Relaxed structures from a DFT study of interstitial Ag in NbO2 (I41/a)

They can include metastable forms and reference structures, such as a clean host or a free molecule. Learned potentials proposed many of the starting structures, and made any amorphous part.

A periodic cell (AgNb32O64, charge +2, atomic moments summing to 0.9 μB), relaxed in r2SCAN with forces of up to 0.22 eV/Å left:
97
Lattice="-6.8629 -6.8629 -2.9952 -6.8629 6.8629 -2.9952 0 0 -11.981" pbc="T T T"
O -12.013 0.213 -16.258
O -10.077 1.722 -15.076
Nb -8.744 -1.854 -14.963
O -10.637 -1.829 -14.954
O -7.011 -5.177 -14.864
O -6.752 5.198 -14.905
O -7.032 1.634 -14.822
Nb -8.607 -5.025 -13.62
O -5.01 -3.739 -13.608
O -8.828 -0.336 -13.579
O -4.824 0.239 -13.602
Nb -8.662 1.731 -13.635
Nb -5.18 5.095 -13.626
Nb -4.811 -1.754 -13.501
O -11.966 0.384 -13.534
O -5.18 3.135 -13.454
O -8.61 3.734 -13.532
O -8.593 -3.04 -13.322
Nb -12.048 -1.546 -13.278
Ag -6.815 -0.093 -12.794
Nb -1.876 -1.669 -12.158
Nb -8.463 5.205 -12.229
Nb -5.286 -5.077 -12.058
O -3.25 1.826 -12.064
O -7.229 -5.131 -11.983
O -10.529 -1.746 -11.961
O -9.958 1.702 -11.998
O -7.226 1.896 -11.971
O -6.528 -2.027 -11.906
O -6.562 5.17 -11.902
O -3.806 -1.76 -11.778
Nb -11.909 1.724 -11.81
Nb -5.186 1.828 -11.792
Nb -8.573 -1.823 -11.658
O -8.64 3.796 -10.721
O -5.194 0.188 -10.587
O -5.094 -3.782 -10.471
O -8.568 -0.235 -10.45
O -1.793 -0.183 -10.513
O -12.043 0.158 -10.467
O -8.61 -3.276 -10.375
O -5.154 3.284 -10.437
Nb -8.612 1.854 -10.288
Nb -5.197 -1.808 -10.228
O -7.054 -5.206 -9.062
Nb -5.024 1.681 -9.107
O -10.719 -1.694 -8.962
O -6.998 1.7 -8.963
Nb -8.739 4.766 -8.988
O -6.75 5.115 -8.982
Nb -8.804 -1.728 -8.94
O -6.739 -1.687 -8.932
O -3.616 -1.673 -8.933
O -10.192 1.728 -8.922
O -3.074 1.703 -8.929
Nb -8.576 1.84 -7.705
Nb -5.157 -1.554 -7.63
O -12.058 0.348 -7.597
Nb -5.241 4.996 -7.569
O -5.192 -3.582 -7.471
O -8.56 -3.218 -7.499
O -1.739 -0.457 -7.488
O -8.587 -0.213 -7.523
O -5.142 3.065 -7.461
O -5.105 0.366 -7.414
Nb -12.071 -1.6 -7.279
Nb -1.735 1.465 -7.327
O -8.563 3.765 -7.28
Nb -5.283 -5.149 -6.198
Nb -8.52 -1.704 -6.222
O -7.199 1.664 -6.062
O -7.234 -5.115 -5.963
O -3.797 -1.804 -5.972
O -6.529 -1.689 -5.975
O -3.224 1.687 -6
O -6.591 5.168 -5.951
O -10.454 -1.699 -5.907
Nb -11.841 1.508 -5.938
O -9.905 1.582 -5.949
Nb -5.263 1.707 -5.784
O -8.477 -3.01 -4.601
Nb -1.696 1.503 -4.586
O -1.746 -0.411 -4.543
O -5.158 3.289 -4.537
O -8.506 3.585 -4.465
O -5.177 -3.848 -4.415
Nb -5.279 -1.887 -4.425
O -8.494 -0.414 -4.424
O -5.132 0.162 -4.424
Nb -8.474 1.593 -4.391
Nb -8.522 -4.999 -4.306
O -3.683 -1.794 -3.223
Nb -4.994 1.752 -3.135
O -3.038 1.807 -2.97
O -6.525 -1.793 -2.907
Nb -1.716 -1.686 -2.768
O -1.705 -0.094 -1.512

A periodic cell (AgNb32O64, charge +1), relaxed in r2SCAN with forces of up to 0.18 eV/Å left:
97
Lattice="-6.8629 -6.8629 -2.9952 -6.8629 6.8629 -2.9952 0 0 -11.981" pbc="T T T"
O -11.929 0.098 -16.489
O -6.979 -5.134 -15.001
O -7.065 2.07 -14.972
O -6.639 -2.162 -14.866
Nb -8.82 -1.927 -14.859
O -10.706 -1.836 -14.904
O -10.113 1.67 -14.808
Nb -5.15 4.966 -13.718
Nb -5.063 -1.585 -13.6
O -8.538 -0.3 -13.575
Nb -8.577 1.919 -13.572
O -5.088 0.395 -13.537
O -8.616 3.821 -13.509
O -4.981 -3.634 -13.427
Nb -12.135 -1.535 -13.369
O -12.053 0.379 -13.368
O -5.155 3.039 -13.285
O -8.648 -3.241 -13.225
Nb -5.23 -5.214 -12.185
Nb -8.432 -1.65 -12.065
Nb -1.857 -1.585 -12.122
O -6.496 5.171 -12.076
O -10.54 -1.663 -12.036
O -6.492 -1.697 -12.027
O -7.227 1.601 -12.033
O -9.939 1.729 -11.968
O -3.276 1.713 -11.987
O -7.175 -5.155 -11.949
O -3.804 -1.664 -11.913
Nb -5.263 1.655 -11.754
Nb -8.438 5.208 -11.794
O -5.173 -3.822 -10.645
Nb -1.681 1.663 -10.618
O -8.519 3.6 -10.562
O -8.595 -3.021 -10.495
O -8.619 -0.343 -10.496
O -11.98 0.333 -10.52
O -5.25 3.229 -10.459
O -1.716 -0.281 -10.435
O -5.195 0.129 -10.437
Nb -8.534 -4.972 -10.318
Nb -5.137 -1.89 -10.256
Nb -8.527 1.628 -10.304
Nb -4.957 1.688 -9.138
O -6.718 -1.761 -8.999
O -10.643 -1.676 -9.01
O -3.553 -1.723 -9.013
O -10.081 1.681 -8.991
O -6.998 -5.088 -8.932
Nb -5 -4.842 -8.946
Nb -12.152 1.435 -8.923
O -6.995 1.684 -8.917
O -3.057 1.691 -8.907
Nb -8.692 -1.687 -8.801
O -6.682 5.175 -8.806
Nb -8.556 1.889 -7.67
Nb -5.118 -1.888 -7.648
O -5.12 0.178 -7.552
Nb -5.102 5.084 -7.618
O -8.509 -0.135 -7.455
O -1.686 -0.134 -7.464
O -5.141 3.108 -7.497
O -8.507 -3.223 -7.407
O -11.96 0.228 -7.408
O -8.523 3.799 -7.424
O -5.132 -3.819 -7.195
Nb -8.438 -1.659 -6.158
Nb -5.264 1.538 -6.169
Nb -1.787 -1.715 -6.139
O -9.903 1.722 -6.063
O -7.184 -5.169 -5.967
O -3.743 -1.757 -5.953
O -10.394 -1.714 -5.968
O -3.224 1.766 -6
O -6.484 5.205 -6.002
O -6.449 -1.619 -5.903
O -7.211 1.679 -5.913
Nb -11.846 1.672 -5.784
Nb -8.434 5.183 -5.816
O -5.142 3.089 -4.779
Nb -1.713 1.609 -4.655
O -8.525 -3.044 -4.57
O -4.968 0.443 -4.553
O -5.074 -3.876 -4.5
Nb -5.093 -1.969 -4.377
O -8.754 -0.351 -4.396
O -1.732 -0.311 -4.449
Nb -8.678 1.68 -4.398
O -8.739 3.666 -4.406
Nb -8.557 -4.992 -4.269
Nb -5.132 5.003 -4.31
Ag -6.765 -0.075 -3.399
O -3.578 -1.736 -3.101
O -3.064 1.889 -2.966
Nb -4.935 2.112 -3.046
O -6.734 5.152 -2.979
O -1.758 -0.098 -1.588

A periodic cell (AgNb32O64, atomic moments summing to 0.9 μB), relaxed in r2SCAN with forces of up to 0.16 eV/Å left:
97
Lattice="-6.8629 -6.8629 -2.9952 -6.8629 6.8629 -2.9952 0 0 -11.981" pbc="T T T"
O -12.019 0.126 -16.462
O -10.592 -1.71 -15.02
O -10.133 1.732 -14.92
O -7.014 1.727 -14.913
Nb -8.684 -1.603 -14.813
Nb -5.093 4.988 -13.688
Nb -8.473 -5.15 -13.635
Nb -5.106 -1.732 -13.636
Nb -8.579 1.88 -13.645
O -8.354 -3.163 -13.503
O -5.115 0.285 -13.482
O -5.114 3.034 -13.463
O -8.486 -0.106 -13.374
O -11.962 0.261 -13.439
O -8.544 3.814 -13.43
O -5.15 -3.646 -13.27
Nb -11.94 -1.735 -13.292
Nb -5.297 -5.272 -12.077
Nb -8.422 -1.668 -12.127
Nb -1.802 -1.727 -12.142
Nb -5.331 1.593 -12.013
O -9.941 1.764 -12.006
O -6.417 5.112 -11.989
O -7.224 -5.17 -11.899
O -10.372 -1.688 -11.897
O -6.454 -1.637 -11.935
O -3.767 -1.647 -11.89
O -3.206 1.665 -11.922
O -7.253 1.779 -11.934
Nb -11.879 1.677 -11.783
Nb -8.298 5.104 -11.804
O -5.118 3.154 -10.741
O -1.425 -0.336 -10.555
O -5.206 -3.852 -10.46
O -8.515 -3.059 -10.506
O -11.989 0.148 -10.46
O -5.363 0.44 -10.461
O -8.539 -0.334 -10.415
O -8.568 3.641 -10.423
Nb -8.589 -4.974 -10.292
Nb -5.187 -1.975 -10.346
Nb -8.663 1.587 -10.324
Ag -3.419 -0.023 -9.626
O -6.696 -1.766 -9.052
O -7.042 -5.195 -9.026
O -10.632 -1.758 -9.035
O -7.09 1.873 -9.009
O -3.101 2.072 -9.023
Nb -5.127 2.152 -8.983
O -6.716 5.234 -8.982
O -3.615 -2.044 -8.933
O -10.151 1.721 -8.873
Nb -8.699 -1.754 -8.802
Nb -5.132 5.017 -7.705
Nb -5.166 -1.549 -7.625
O -1.822 -0.153 -7.615
O -5.168 0.414 -7.572
Nb -8.606 1.894 -7.602
O -5.246 -3.612 -7.462
O -8.543 -0.17 -7.522
O -8.571 3.841 -7.51
O -8.551 -3.273 -7.371
Nb -11.977 -1.583 -7.391
O -11.999 0.328 -7.425
O -5.212 3.085 -7.267
Nb -5.298 -5.166 -6.156
Nb -8.4 -1.681 -6.144
Nb -1.832 -1.632 -6.139
O -7.238 -5.191 -5.956
O -10.436 -1.747 -5.985
O -6.469 -1.705 -5.953
O -3.802 -1.696 -6.016
O -9.955 1.736 -5.995
O -7.242 1.674 -6.014
O -3.288 1.702 -6.031
O -6.477 5.176 -6.029
Nb -11.902 1.728 -5.797
Nb -5.306 1.657 -5.766
Nb -8.402 5.182 -5.818
Nb -1.728 1.607 -4.654
O -8.557 3.604 -4.574
O -5.132 -3.822 -4.526
O -8.561 -3.017 -4.466
O -8.584 -0.314 -4.54
O -5.115 0.116 -4.492
O -5.149 3.219 -4.502
O -1.747 -0.325 -4.437
Nb -8.586 -4.959 -4.345
Nb -5.105 -1.916 -4.32
Nb -8.577 1.619 -4.311
Nb -5 1.674 -3.163
O -6.996 -5.09 -3.13
O -6.638 -1.658 -3.03
O -3.57 -1.738 -3.028
O -6.643 5.035 -2.988
O -3.076 1.722 -2.948
O -1.701 -0.173 -1.475

A periodic cell (AgNb64O128, charge +1), relaxed in r2SCAN with forces of up to 0.14 eV/Å left:
193
Lattice="6.8629 6.8629 8.9857 -6.8629 6.8629 8.9857 0 -13.7257 5.9905" pbc="T T T"
O 0.357 -1.711 2.949
Nb 1.565 1.704 2.857
O -0.369 1.693 3.02
O -1.697 -3.26 4.386
O -1.73 -0.169 4.477
O 1.731 0.325 4.477
O 1.738 3.054 4.485
Nb 1.719 -1.595 4.627
Nb -1.73 1.894 4.633
Nb 1.853 -5.16 5.829
Nb -1.835 -1.72 5.822
O -0.164 -11.968 5.924
O 0.173 -8.593 5.928
O -0.15 1.709 5.854
O 3.754 1.74 5.948
O 0.174 -1.732 6.028
O -3.203 1.718 6.027
O -0.174 -5.139 6.065
Nb 1.822 1.687 6.18
Nb 1.718 -8.456 7.32
Nb 1.72 -1.88 7.3
Nb -1.624 1.596 7.321
Nb 1.724 5.276 7.324
Nb -1.722 -4.977 7.359
O 5.058 3.665 7.39
O -1.695 -7.033 7.532
O 1.695 -6.527 7.485
O 1.72 -3.806 7.51
O -1.704 -3.051 7.505
O -1.694 -0.334 7.481
O 1.718 3.256 7.543
O -1.62 3.618 7.539
O 1.699 -10.475 7.553
O -1.691 -10.117 7.606
O 1.781 0.131 7.563
Nb -5.14 5.254 7.662
Nb 1.571 1.693 8.832
Nb -1.545 5.175 8.834
Nb 5.014 5.207 8.793
Nb -1.543 -8.545 8.869
O -3.572 -1.768 8.913
O 0.371 -1.696 8.932
O -3.018 1.838 8.948
Nb -4.897 1.868 8.861
O 0.387 -8.576 9.008
O -3.062 -5.177 8.986
O -0.386 -5.158 8.975
O 3.558 -5.168 8.956
O -3.578 5.156 9.02
O 0.392 5.17 9.017
O 3.086 5.163 9.009
Nb 1.562 -5.168 9.147
O 3.038 -1.847 9.059
O -0.355 1.699 9.052
O 3.579 1.748 9.121
Nb -1.548 -1.689 9.152
Nb -5.071 -1.635 10.329
Nb -5.135 5.009 10.304
O 1.623 -3.61 10.435
O -1.705 -3.244 10.445
O 5.143 -0.361 10.393
O -1.766 -0.132 10.422
O -5.108 0.361 10.424
Nb 5.14 1.916 10.366
O -1.716 -9.912 10.486
O -1.697 -7.195 10.498
O 1.685 -6.7 10.457
O -5.019 -3.651 10.549
O 1.686 0.331 10.489
O 1.706 3.059 10.484
O -1.711 3.809 10.463
O 5.086 3.81 10.479
O 5.14 6.544 10.493
O -1.7 6.552 10.468
O -5.136 7.027 10.541
O 1.725 7.036 10.453
Nb 1.733 -8.745 10.643
O -5.105 3.063 10.568
Nb 1.731 4.987 10.64
Nb -1.711 -5.263 10.667
Nb 1.637 -1.593 10.673
Nb -1.698 1.883 10.686
O 5.084 -3.185 10.754
Nb -5.29 -5.18 11.85
Nb 1.844 -5.157 11.807
Nb -1.818 -1.679 11.807
Nb 1.855 8.581 11.798
O 0.186 -8.59 11.922
O 3.259 -8.535 11.933
Nb 5.302 -1.594 11.934
O 6.483 1.587 11.921
O 0.184 5.158 11.922
O -3.752 -8.572 11.976
O -3.245 -5.17 12.049
O 3.76 -5.139 12.01
O -3.762 -1.699 11.998
O 3.224 -1.679 11.958
O -3.256 1.703 11.968
O -0.162 1.712 11.968
O 3.798 1.654 11.961
O -3.774 5.13 11.965
O 3.259 5.155 11.951
O -3.249 8.601 12.028
O 3.782 8.577 11.997
O -0.173 -5.119 12.065
O 0.158 -1.709 12.135
Nb -1.849 5.184 12.109
Nb 5.3 5.191 12.125
O -0.151 8.613 12.061
Nb -1.837 -8.552 12.174
Nb -5.284 1.684 12.15
Nb 1.854 1.719 12.154
Nb -1.722 -4.964 13.34
Nb 1.719 5.269 13.316
Nb -1.72 8.783 13.331
O 5.148 -6.972 13.436
Nb 1.745 -1.885 13.353
O -5.158 0.15 13.45
Nb -1.721 1.605 13.361
O -5.22 3.24 13.415
O -1.688 -7.011 13.53
O -5.147 -6.531 13.489
O 1.717 -6.519 13.49
O -5.122 -3.806 13.461
O 1.738 -3.805 13.505
O -1.745 -3.035 13.508
O 5.129 -3 13.466
O -1.722 -0.317 13.503
O 5.139 -0.34 13.503
O 1.736 0.171 13.506
O -1.65 3.64 13.499
O -1.711 6.744 13.467
O 1.751 7.212 13.499
O 1.762 9.901 13.514
Nb 5.138 -4.949 13.63
Nb -5.123 -1.886 13.643
O 1.713 3.265 13.565
Nb 5.157 1.641 13.668
Nb 1.566 1.68 14.825
Nb -1.573 5.211 14.751
O 3.608 -5.122 14.938
O -3.599 -1.697 14.947
O -3.083 -5.135 14.988
O -0.367 -5.131 14.972
O 0.383 -1.69 14.967
O 3.106 -1.709 14.971
O -0.354 1.726 15.029
O 3.621 1.697 15.016
O -3.088 1.755 15.009
O -3.602 5.117 14.966
O 3.096 5.129 14.998
Nb 1.562 -5.169 15.125
Nb -1.548 -1.682 15.137
O 0.383 5.252 15.061
O -0.367 8.529 15.051
Nb 1.582 8.565 15.093
Nb -5.005 -5.162 15.154
Nb 5.027 -1.724 15.2
Nb 5.154 -5.251 16.293
O -1.73 3.824 16.317
O 1.755 10.139 16.304
O 1.723 -3.606 16.396
O -1.699 -3.236 16.407
O -1.714 -0.15 16.463
O 1.743 0.322 16.454
O 1.823 3.004 16.48
O -1.917 6.522 16.462
O 1.9 7.108 16.498
Nb 1.765 4.896 16.607
Nb -1.837 8.549 16.625
Nb -1.702 -5.239 16.663
Nb 1.732 -1.601 16.665
Nb -1.717 1.871 16.689
Ag -0.023 6.759 17.589
Nb -1.846 -1.686 17.819
O -0.12 1.73 17.928
O -0.197 8.924 17.949
O 0.179 -1.753 18.036
O -3.775 -1.719 17.975
O 3.278 -1.724 18.028
Nb -1.961 4.819 18.035
O 0.151 11.982 18.031
O 0.201 4.679 18.06
Nb 1.859 1.645 18.17
Nb 1.737 -1.873 19.321
Nb -1.718 1.705 19.3
O -1.707 -0.274 19.443
O -1.714 -3.02 19.512
O 1.736 0.133 19.569
O 0.365 -1.708 20.949
O 0.378 5.161 20.918
O -0.354 1.747 20.995
Nb -1.56 -1.624 21.096

A periodic cell (AgNb64O128, charge +3), relaxed in r2SCAN with forces of up to 0.13 eV/Å left:
193
Lattice="6.8629 6.8629 8.9857 -6.8629 6.8629 8.9857 0 -13.7257 5.9905" pbc="T T T"
Nb 1.59 1.697 2.868
O -0.317 -5.158 3.028
O -0.34 1.682 3.019
O 0.312 -1.694 3.053
O -1.687 -3.263 4.44
O -1.699 -0.201 4.479
O 1.755 0.313 4.455
O 1.695 3.078 4.542
Nb -1.681 1.878 4.638
Nb 1.735 -1.589 4.722
Nb 1.857 -5.14 5.823
O -0.157 -12.037 5.895
O 0.164 -8.574 5.887
Nb -1.872 -1.728 5.86
O -3.229 1.653 5.911
O 0.168 -1.779 6.018
O -0.153 1.614 5.957
O -0.173 -5.135 6.062
Nb 1.853 1.672 6.193
Nb 1.679 -8.447 7.291
Nb -1.676 1.576 7.312
Nb -1.729 -4.988 7.361
Nb 1.691 -1.878 7.376
O 1.707 3.29 7.433
O -1.697 -7.034 7.539
O 1.72 -6.526 7.496
O 1.729 -3.833 7.51
O -1.755 -3.056 7.523
O -1.746 -0.376 7.487
O -4.745 3.245 7.507
O -1.714 3.565 7.525
O 4.677 3.675 7.491
Nb -4.715 5.365 7.461
O 1.685 -10.436 7.611
O -1.644 -10.121 7.57
O 1.679 0.1 7.571
Nb 1.573 5.281 7.605
Nb -4.941 1.631 8.847
Nb 1.736 1.701 8.802
Nb -1.836 5.166 8.785
Nb -1.591 -8.555 8.853
O -0.282 1.699 8.95
Nb 5.033 5.226 8.854
O -3.105 -5.182 8.967
O -0.38 -5.153 8.983
O 3.608 -5.179 8.964
O 3.08 -1.763 8.99
O -3.646 -1.716 8.95
O 0.335 -1.744 8.994
O -3.055 1.626 8.989
O 0.244 5.169 9.023
O 3.055 5.227 8.978
O 0.372 -8.532 9.05
Nb 1.554 -5.168 9.13
Nb -1.589 -1.694 9.143
O 3.724 1.699 9.239
O -3.78 5.171 9.221
Nb -5.19 -1.611 10.301
O 1.703 -3.605 10.358
O -1.784 -3.253 10.4
O 5.155 -0.202 10.45
O -5.292 3.062 10.37
O 1.713 3.081 10.429
O -1.74 3.795 10.438
O 5.272 3.814 10.396
O 1.696 7.021 10.444
O -1.649 -9.923 10.498
Nb 1.78 -8.728 10.509
O -1.676 -7.196 10.488
O 1.675 -6.651 10.521
O -1.717 -0.172 10.467
O -5.228 0.339 10.479
O 1.719 0.333 10.475
Nb 5.298 1.84 10.506
Nb -5.342 5.007 10.532
O -1.754 6.525 10.465
O 5.189 6.522 10.5
O -5.151 7.063 10.467
O 5.233 -3.282 10.606
Nb -1.61 1.87 10.564
Nb -1.737 -5.264 10.654
Nb 1.704 -1.61 10.662
Nb 1.647 4.989 10.653
O -3.725 -8.547 11.751
Nb -5.295 -5.171 11.806
Nb 1.857 -5.095 11.827
Nb -1.871 -1.728 11.811
Nb 5.286 -1.694 11.843
O -3.229 1.758 11.783
Nb 1.888 8.564 11.816
O -3.846 5.116 11.934
O 3.219 5.123 11.914
O 0.338 -8.561 11.988
O 3.032 -8.522 11.99
O -3.277 -5.154 12.039
O 3.783 -5.088 11.961
O -0.177 -5.01 11.981
O -3.814 -1.694 11.959
O 0.146 -1.727 12.032
O 3.265 -1.714 12.018
O -0.151 1.758 11.961
O 3.825 1.762 11.969
O 0.129 5.118 11.978
O -3.237 8.635 11.999
O -0.132 8.592 11.957
O 3.811 8.564 11.995
Nb -5.152 1.7 12.147
Nb 1.869 1.706 12.111
Nb -1.892 5.153 12.109
Nb -1.777 -8.553 12.177
Nb 5.161 5.154 12.163
Nb -1.673 8.743 13.244
Nb -1.716 -4.981 13.302
Nb 1.716 -1.881 13.302
Nb -1.75 1.581 13.285
Nb 1.683 5.255 13.333
O 4.969 -7.035 13.429
O 1.684 -6.5 13.422
O -5.162 -3.804 13.442
O -5.156 0.18 13.445
O -5.156 3.265 13.412
O -1.616 -6.961 13.527
O -5.026 -6.51 13.519
O 1.752 -3.806 13.539
O 5.13 -3.053 13.469
O -1.765 -3.03 13.503
O -1.759 -0.333 13.476
O 5.142 -0.331 13.471
O 1.734 0.17 13.479
O 1.705 3.244 13.537
O -1.755 3.6 13.498
O -1.711 6.698 13.46
O 1.708 7.192 13.503
O 1.682 9.919 13.515
Nb 5.144 -4.974 13.616
Nb -5.146 -1.881 13.603
Nb 5.142 1.583 13.707
Nb 1.551 1.688 14.799
Nb -1.613 5.153 14.769
O -3.064 8.518 14.778
O 3.623 -5.175 14.949
O -3.089 -5.119 14.947
O -3.637 -1.698 14.934
O 0.356 -1.703 14.943
O 3.1 -1.71 14.943
O -0.387 1.686 14.945
O -0.352 -5.086 14.961
O -3.082 1.716 14.981
O 3.595 1.707 15.042
O 3.059 5.109 14.959
O 0.33 5.164 14.98
O -0.398 8.539 14.999
Nb 1.58 -5.167 15.128
Nb -1.58 -1.699 15.114
O -3.61 5.115 15.09
Nb 1.62 8.535 15.123
Nb -5.01 -5.087 15.175
Nb 5.02 -1.71 15.16
Nb 5.183 -5.246 16.293
O 1.744 -3.62 16.405
O -1.764 -3.23 16.414
O -1.763 -0.172 16.414
O 1.726 0.331 16.435
O 1.705 3.028 16.445
O -1.706 3.793 16.422
O 1.759 7 16.427
O -1.851 6.488 16.495
Nb -2.099 8.343 16.494
Nb -1.71 -5.277 16.582
Nb 1.722 -1.59 16.578
Nb -1.731 1.875 16.623
Nb 1.694 4.955 16.618
Ag -0.032 10.292 16.604
Nb -1.817 -1.694 17.787
O -0.171 1.658 17.877
O 0.143 5.147 17.874
O -0.395 8.463 17.929
O 0.37 12.151 17.94
O -3.796 -1.694 18
O 0.142 -1.712 17.958
O 3.264 -1.744 17.975
Nb 1.833 1.678 18.133
Nb -1.866 5.075 18.154
Nb 1.701 -1.878 19.225
Nb -1.703 1.608 19.29
O -1.732 -3.039 19.512
O -1.76 -0.35 19.506
O 1.686 0.138 19.51
O 1.647 3.242 19.506
O 0.368 -1.671 20.992
O -0.364 1.613 21.024
O 0.363 5.17 20.989
Nb -1.614 -1.671 21.089

A periodic cell (AgNb32O64, charge +1), relaxed in r2SCAN with forces of up to 0.17 eV/Å left:
97
Lattice="-6.8629 -6.8629 -2.9952 -6.8629 6.8629 -2.9952 0 0 -11.981" pbc="T T T"
O -12 0.154 -16.48
O -10.638 -1.68 -15.018
O -10.086 1.736 -14.96
O -6.99 1.721 -14.987
O -6.712 5.076 -14.877
Nb -8.731 -1.65 -14.815
Nb -8.475 -5.241 -13.653
Nb -8.534 1.936 -13.71
Nb -5.156 -1.601 -13.62
Nb -5.142 4.979 -13.631
O -8.439 -3.19 -13.468
O -8.509 -0.097 -13.486
O -11.968 0.307 -13.522
O -5.091 0.355 -13.464
O -5.101 3.033 -13.478
O -5.144 -3.595 -13.396
O -8.55 3.832 -13.424
Nb -12.033 -1.62 -13.327
Nb -5.264 -5.196 -12.152
Nb -1.831 -1.716 -12.153
Nb -8.459 -1.632 -12.198
O -9.913 1.733 -12.159
O -10.455 -1.757 -11.987
O -3.178 1.792 -11.967
O -6.517 5.168 -12.02
O -7.185 -5.13 -11.929
O -3.763 -1.765 -11.944
O -6.477 -1.583 -11.892
O -7.244 1.712 -11.908
Nb -5.276 1.7 -11.888
Nb -11.85 1.601 -11.781
Nb -8.456 5.209 -11.814
O -5.128 3.281 -10.685
O -8.527 -3.013 -10.637
O -5.082 -3.869 -10.463
O -1.688 -0.297 -10.51
O -4.899 0.261 -10.479
Nb -8.835 1.688 -10.47
O -8.889 -0.344 -10.443
O -8.76 3.674 -10.436
Nb -8.523 -4.952 -10.274
Nb -5.103 -1.99 -10.349
O -11.963 0.081 -10.348
Ag -6.884 -0.067 -9.606
O -3.583 -1.706 -9.096
Nb -4.888 1.873 -9.131
O -6.97 -5.156 -8.992
O -3.011 1.893 -9.039
O -7.167 2.033 -9.031
O -6.664 -2.105 -8.884
Nb -8.807 -2 -8.93
O -10.689 -1.897 -8.917
O -6.732 5.152 -8.943
O -10.064 1.696 -8.763
O -5.169 0.376 -7.656
Nb -5.164 5.006 -7.69
Nb -8.559 -5.109 -7.648
Nb -5.07 -1.624 -7.589
O -8.535 -0.336 -7.597
O -1.767 -0.074 -7.553
Nb -8.527 1.981 -7.57
O -4.987 -3.625 -7.536
O -12.038 0.31 -7.498
O -8.635 3.865 -7.499
O -5.183 3.053 -7.442
Nb -12.079 -1.602 -7.322
O -8.637 -3.156 -7.21
Nb -1.862 -1.578 -6.164
Nb -5.189 -5.166 -6.15
Nb -8.43 -1.546 -6.061
O -7.236 1.615 -6.064
O -3.284 1.705 -6.074
O -7.167 -5.111 -6.004
O -10.501 -1.706 -6.017
O -6.488 -1.711 -6.032
O -9.92 1.687 -6.038
O -6.53 5.144 -6.049
O -3.809 -1.654 -5.932
Nb -5.222 1.673 -5.851
Nb -11.873 1.724 -5.826
O -8.58 3.66 -4.681
O -5.259 3.215 -4.568
O -5.123 -3.778 -4.53
O -8.555 -2.98 -4.5
O -8.61 -0.287 -4.511
O -1.752 -0.229 -4.492
O -5.199 0.153 -4.541
Nb -8.543 -4.921 -4.373
Nb -8.56 1.72 -4.355
Nb -5.15 -1.874 -4.296
Nb -4.967 1.689 -3.195
O -6.985 -5.093 -3.129
O -6.691 -1.658 -3.028
O -3.618 -1.67 -3.017
Nb -1.575 -1.576 -2.87
O -3.06 1.717 -2.948
O -1.7 -0.123 -1.461

A periodic cell (AgNb32O64, charge +1), relaxed in r2SCAN with forces of up to 0.29 eV/Å left:
97
Lattice="-6.8629 -6.8629 -2.9952 -6.8629 6.8629 -2.9952 0 0 -11.981" pbc="T T T"
O -12.002 0.124 -16.479
O -10.622 -1.726 -15.033
O -10.091 1.751 -14.975
O -7.01 1.764 -14.963
Nb -8.699 -1.68 -14.778
Nb -8.545 -5.148 -13.657
Nb -8.547 1.897 -13.677
Nb -5.15 -1.605 -13.582
Nb -5.157 4.936 -13.621
O -5.141 0.324 -13.501
O -5.11 3.023 -13.46
O -8.566 3.847 -13.462
O -5.212 -3.637 -13.4
O -8.582 -0.097 -13.432
O -11.821 0.378 -13.422
O -8.534 -3.216 -13.327
Nb -11.896 -1.637 -13.35
Nb -5.268 -5.226 -12.166
Nb -1.864 -1.694 -12.185
Nb -8.45 -1.603 -12.092
O -7.17 1.745 -12.041
O -3.207 1.693 -12.032
O -9.896 1.872 -11.974
O -7.228 -5.303 -11.904
O -3.774 -1.758 -11.947
O -6.512 -1.687 -11.919
O -6.453 5.204 -11.898
O -10.439 -1.691 -11.812
Nb -5.264 1.68 -11.81
O -5.152 -3.82 -10.66
O -8.529 3.74 -10.744
O -11.958 0.433 -10.564
O -8.638 -3.041 -10.467
O -1.664 -0.291 -10.548
O -8.559 -0.228 -10.469
O -5.045 0.135 -10.517
O -4.923 3.221 -10.491
Nb -8.6 -4.926 -10.376
Nb -5.147 -1.865 -10.283
Nb -8.515 1.742 -10.313
Nb -5.001 1.642 -9.158
Ag -6.85 -6.833 -9.068
O -6.751 -1.718 -9.07
O -10.693 -1.619 -8.995
Nb -1.588 -1.548 -9.019
Nb -12.119 1.54 -8.962
O -3.022 1.638 -8.975
O -10.137 1.659 -9.03
Nb -8.811 4.761 -9.033
O -6.63 4.75 -9.021
O -7.072 -4.711 -8.936
Nb -4.894 -4.745 -8.938
O -3.57 -1.669 -8.941
O -6.959 1.727 -8.892
Nb -8.712 -1.634 -8.812
Nb -5.191 -1.74 -7.66
Nb -8.564 1.87 -7.687
Nb -5.115 4.938 -7.592
O -8.793 -3.215 -7.489
O -5.142 0.233 -7.504
O -5.072 3.054 -7.502
O -1.781 -0.427 -7.422
O -8.663 -0.132 -7.448
O -12.049 0.296 -7.424
O -8.553 3.825 -7.315
O -5.159 -3.735 -7.221
Nb -8.447 -1.679 -6.16
O -7.254 -5.19 -6.068
O -7.197 1.693 -6.055
O -3.271 1.704 -6.145
O -6.481 5.308 -6.063
O -3.809 -1.863 -5.99
O -9.937 1.767 -6.025
O -10.506 -1.69 -5.94
O -6.539 -1.743 -5.933
Nb -5.262 1.605 -5.882
Nb -11.847 1.699 -5.791
Nb -8.443 5.232 -5.814
O -1.854 -0.379 -4.567
Nb -1.793 1.634 -4.626
O -5.173 3.219 -4.649
O -8.498 3.644 -4.576
O -5.145 -3.846 -4.514
O -8.6 -3.02 -4.509
O -8.57 -0.319 -4.475
O -5.129 0.104 -4.535
Nb -8.557 1.61 -4.39
Nb -8.555 -4.932 -4.349
Nb -5.164 -1.898 -4.297
Nb -5.168 5.149 -4.314
Nb -5.008 1.687 -3.191
O -7.009 -5.109 -3.065
O -6.699 -1.755 -3.009
O -3.618 -1.74 -3.005
O -3.084 1.728 -2.949
O -6.703 5.116 -2.925
O -1.706 -0.119 -1.498
